1. SrSc2HfO6 (Imm2), at 16 GPa: CHGNet 0.3.0 (machine-learned potential) volume 11.8 Å^3/atom
2. ordered AlP0.5As0.5 (Cm), at 3 GPa: GFN1-xTB (tight binding) volume 20.6 Å^3/atom
3. GeSi5C5Sn (R3), +1% biaxial strain in the (0001) plane: DFT-PBE volume 13.1 Å^3/atom
4. InGa3As2Sb2 (Cmm2), +1% biaxial strain in the (001) plane: PBE+D3 volume 28.3 Å^3/atom
5. infinite-layer CaCuO2, -3% biaxial strain in the (100) plane: DFT-PBE volume 11.7 Å^3/atom
6. ramsdellite MnO2 (Pnma): DFT-PBE volume 10.2 Å^3/atom [lab value: volume = 9.87 Å³/atom (diffraction)]
7. Ti2PtNiSi2 (Pmn2_1), -0.75% biaxial strain in the (010) plane: DFT-PBEsol volume 13.6 Å^3/atom
8. ordered CdSe0.25Te0.75 (P3m1): SevenNet-l3i5 (machine-learned potential) volume 34.8 Å^3/atom
9. Zr2TiSnS8 (P2/m), +0.75% uniaxial strain along [100]: PBE+D3(BJ) volume 21.2 Å^3/atom
10. SrZnHf2O6 (P4/mmm): DFT (LDA) volume 13.0 Å^3/atom
11. ordered Mg0.5Zn0.5O (Cmmm), +1.6% biaxial strain in the (001) plane: PET-OMAD-S (machine-learned potential) volume 12.6 Å^3/atom
12. rutile TiO2, at 4.5 GPa: GFN1-xTB (tight binding) volume 9.0 Å^3/atom [lab value: TiO2 (P42/mnm) at ambient pressure: volume = 10.38 Å³/atom (diffraction)]